Calculated properties

Within GGA-PBEsol, rhombohedral InScZnO4(11-20) (R3m, #160) (6.8 Å slab) is found to have a mean nearest-neighbour distance of 1.976 Å, an extent of the slab's atomic coordinates along the surface normal of 5.276 Å and a minimum interatomic distance of 1.886 Å.
monoclinic Hf2ZrWC4 (C2/m, #12) was studied in r2SCAN meta-GGA, where its calculated E_gap equals 0.00 eV.
Within HSE06@PBE, a sheet of 3R-WS2 (R3m, #160) (layer count 2) (remark: doubtful: the step to a band edge, which was taken from another method's bands, may not hold here) is found to have a calculated E_gap of 2.01 eV. Experiment gives WS2 (R3m) an optical gap of 1.95 eV (film, 1 layer, 295 K, micro-photoluminescence peak).
The (110) surface of Rb4HCl3 (P4/mmm) (6.5 Å film) was studied in PET-MAD-S 1.6 (machine-learned potential), where its surface energy equals 0.13 J/m2.
Within r2SCAN meta-GGA, the neutral Al vacancy (V_Al) (site 2 of 7) in rhombohedral Al7AsSb6 (R3m, #160) (relative to the pure elements, supercell of 42 atoms) is found to have a formation energy E_f of 3.53 eV.
Within PET-OMat-S (machine-learned potential), monoclinic MnFeCoPd3Ni6 (Pm, #6) is found to have a Voigt–Reuss–Hill shear modulus of 76.14 GPa, an E_Hill of 198.0 GPa, a Γ-point frequency of the computational cell's topmost phonon branch of 260.6 1/cm and a mixing energy relative to MnFe2Pd3Ni6 and MnCo2Pd3Ni6 in the Pm structure of 2.083 meV atom⁻¹.
monoclinic Pt4InSb (C2/m, #12) was studied in PET-OMAD-S (machine-learned potential), where its lowest ω_opt(Γ) (< 0 if imaginary) equals 40.90 1/cm.
Within DFT-LDA, B2 AlRu (Pm-3m) is found to have a V/N of 12.9 Å³/atom. In experiments on it, the volume is 13.39 Å³/atom (diffraction).
Within PBE+D3(BJ), hexagonal TaWSe4 (P-6m2, #187) is found to have a unit-cell edge length a of 3.363 Å and a unit-cell parameter c of 12.55 Å.
cubic Cs2YAgF6(110) (Fm-3m, #225) (13.3 Å slab) was studied in rev-vdW-DF2, where its IP equals 5.89 eV.
Si at the As position (Si_As) in rhombohedral Tl3AsS3 (R3m, #160) (1/4 substitution) was studied in optB86b-vdW (remark: doubtful: it includes the strain energy of another functional's geometry), where its energy of substitution equals -0.18 eV.
chalcopyrite AgGaSe2(110) (8.4 Å slab) was studied in GGA-PBEsol, where its surface energy equals 0.33 J/m2.
Na6S5O (P31m) was studied in DFT-LDA, where its calculated widest gap in the density of states around E_F equals 0.745 eV and its calculated HOMO-LUMO gap equals 0.745 eV.
The (001) surface of NiCu5 (P2/m) (18.7 Å film) was studied in GGA-PBEsol, where its N(E) within ~0.2 eV of E_F equals 0.490 states/eV per atom.
Within GGA-PBEsol, TiCoGe (P-62m) is found to have a magnetic moment of 0.04 Bohr magnetons per atom.
tetragonal Ba6SiGeO10 (I-42m, #121) was studied in DFT-LDA, where its m_e* equals 0.44 m_e.
Within GGA-PBE, tetragonal TaTiC2(110) (P4/mmm, #123) (6.6 Å slab) (remark: doubtful: it includes the strain energy of another functional's geometry) is found to have a surface energy of 1.47 J/m2.
Within r2SCAN meta-GGA, rhombohedral YAlO3(11-20) (R-3c, #167) (10.5 Å slab) is found to have a mean nearest-neighbour distance of 1.932 Å, an extent of the slab's atomic coordinates along the surface normal of 9.780 Å and a minimum interatomic distance of 1.810 Å.
Within HSE06 hybrid DFT, trigonal Cd2HgSeTe2(11-20) (P3m1, #156) (9.0 Å slab) is found to have a calculated minimum direct band gap of 1.806 eV.
The (010) surface of SnPbSTe (Cm) (4.4 Å film) was studied in r2SCAN meta-GGA, where its electron affinity (EA) equals 3.39 eV.
Within GGA-PBEsol, the (010) surface of HfZrSi2 (Pmc21) (10.5 Å film) is found to have a work function Φ of 3.93 eV.
Within GGA-PBE, a (001) film of MgMnGe (around 13 angstroms thick, outermost magnesium swapped out for aluminum) (remark: doubtful) is found to have a N(E) within ~0.2 eV of E_F of 0.573 states/eV per atom and a spin polarization near E_F of -13.85 %.
Within GGA-PBEsol, the neutral O vacancy (V_O) (next to 1 Nb and 2 Ti) in orthorhombic NbWTi2O8 (Cmmm, #65) (supercell of 24 atoms) is found to have a N(E) within ~0.4 eV of E_F of 0.517 states/eV per atom.
orthorhombic CoMnAs2(100) (Pmn21, #31) (6.9 Å slab) was studied in DFT-LDA, where its work function Φ equals 4.80 eV.